{"compound": "ordered GeS0.8Te0.2", "space_group": "C2/m", "method": "PBEsol", "mean atomic volume [Å³ per atom]": 20.4}
{"compound": "CaGe2Zn2", "space_group": "I4/mmm", "method": "vdW-DF2", "mean atomic volume [Å³ per atom]": 22.2, "measured": "volume = 19.23 Å³/atom (diffraction)"}
{"compound": "HfTiSi2C4", "space_group": "P3m1", "method": "r2SCAN+D3(BJ)", "mean atomic volume [Å³ per atom]": 12.2}
{"compound": "In4AsBi3", "space_group": "Pmm2", "method": "HISS", "mean atomic volume [Å³ per atom]": 34.9}